Calculations on FeY<sub>2</sub>SbO<sub>7</sub> in Imma with r²SCAN yield an E<sub>f</sub> of -2.71 eV/atom.
Calculations on iron platinum oxide (FePtO<sub>4</sub>) in I4<sub>1</sub>md with r2SCAN+U yield an E<sub>f</sub> of -1.04 eV/atom.
In the lab, K2WO4 (C2/m) shows a formation enthalpy of -1580 kJ/mol (monoclinic). With r2SCAN+U, we obtain for K2WO4 in C2/m an E<sub>f</sub> of -2.31 eV/atom.
With HSE, we obtain for ZnYPO in P4/nmm an E<sub>f</sub> of -1.97 eV/atom.
With HSE06+D3, we obtain for Lu<sub>2</sub>CI<sub>2</sub> in R-3m an E<sub>f</sub> of -1.17 eV/atom.
Calculations on SiTeS in P21/c with r²SCAN yield an E<sub>f</sub> of -0.41 eV/atom.
Measurements on CrP (Pnma) find a formation enthalpy of -106.7 kJ/mol (298 K). With r²SCAN, we obtain for CrP in Pnma an E<sub>f</sub> of -0.57 eV/atom.
With r2SCAN+rVV10, we obtain for SrGa2Br6 in R3 an E<sub>f</sub> of -1.36 eV/atom.
Calculations on rubidium scandium selenide (RbSc<sub>3</sub>Se<sub>4</sub>) in P6<sub>3</sub>/mmc with r²SCAN yield an E<sub>f</sub> of -1.83 eV/atom.
Calculations on chromium manganese silicide (Cr<sub>3</sub>Mn<sub>8</sub>Si<sub>8</sub>) in Pnma with r²SCAN yield an E<sub>f</sub> of -0.29 eV/atom.
With r²SCAN, we obtain for intermetallic MnCo<sub>5</sub> in P-62m an E<sub>f</sub> of 0.09 eV/atom.
With r²SCAN, we obtain for Th<sub>3</sub>PN<sub>3</sub> in R-3 an E<sub>f</sub> of -1.82 eV/atom.
When As2Se3 (P21/c) is measured, the formation enthalpy is -85.9 kJ/mol (at 298 K, by fluorine combustion calorimetry). Calculations on As<sub>2</sub>Se<sub>3</sub> (arsenic(III) selenide) in R-3m with r2SCAN+D4 yield an E<sub>f</sub> of -0.10 eV/atom.
Calculations on spinel iron(II) orthogermanate with r2SCANh yield an E<sub>f</sub> of -1.70 eV/atom.
Calculations on Ca<sub>4</sub>SbBr<sub>5</sub> in C2/m with r2SCAN+rVV10 yield an E<sub>f</sub> of -2.03 eV/atom.
Calculations on AlS (aluminium monosulfide) in P6<sub>3</sub>/mmc with HSE06+D3 yield an E<sub>f</sub> of -0.97 eV/atom.
With r2SCAN+U, we obtain for NiV<sub>2</sub>O<sub>10</sub>Se<sub>2</sub> in P-1 an E<sub>f</sub> of -1.60 eV/atom.
Calculations on intermetallic Hf<sub>2</sub>NbAl in Cmcm with r²SCAN yield an E<sub>f</sub> of -0.24 eV/atom.
Calculations on Ti6SnSb in Pm-3 with r²SCAN yield an E<sub>f</sub> of -0.39 eV/atom.
With r²SCAN, we obtain for silver mercury bromide (Ag<sub>6</sub>HgBr<sub>8</sub>) in Fm-3m an E<sub>f</sub> of -0.47 eV/atom.
In the lab, Bi2GeTe4 (R-3m) shows a formation enthalpy of -149.8 kJ/mol (powder, 298 K, EMF of concentration cells). Calculations on Bi2GeTe4 in R-3m with vdW-DF-cx yield an E<sub>f</sub> of -0.18 eV/atom.
Calculations on LiGe<sub>3</sub>SbSe<sub>5</sub> in R3m with r2SCAN+rVV10 yield an E<sub>f</sub> of -0.39 eV/atom.
With HSE, we obtain for Pr<sub>2</sub>SeS<sub>2</sub> in Pnma an E<sub>f</sub> of -2.27 eV/atom.
Calculations on Sc<sub>6</sub>As<sub>3</sub>Se<sub>2</sub> in C2/m with r²SCAN yield an E<sub>f</sub> of -1.53 eV/atom.
With r²SCAN, we obtain for intermetallic Zr<sub>3</sub>FeCo<sub>8</sub> in R3m an E<sub>f</sub> of -0.18 eV/atom.
Calculations on PrRh6P4 in P-6 with r²SCAN yield an E<sub>f</sub> of -0.94 eV/atom.
Calculations on SrAg2Si2 in I4/mmm with r²SCAN yield an E<sub>f</sub> of -0.31 eV/atom.
Calculations on MgGeTeO6 in P-31c with r²SCAN yield an E<sub>f</sub> of -1.79 eV/atom.
With r2SCAN+U, we obtain for copper manganese oxide (CuMn<sub>2</sub>O<sub>5</sub>) in C2/c an E<sub>f</sub> of -1.51 eV/atom.
Calculations on PbAu3O6 in C2/m with r²SCAN yield an E<sub>f</sub> of -0.40 eV/atom.
Calculations on Zn<sub>4</sub>TeS<sub>3</sub> in R3m with r2SCAN+rVV10 yield an E<sub>f</sub> of -0.80 eV/atom.
With r²SCAN, we obtain for terbium manganese germanide (TbMn<sub>6</sub>Ge<sub>6</sub>) in P6/mmm an E<sub>f</sub> of -0.29 eV/atom.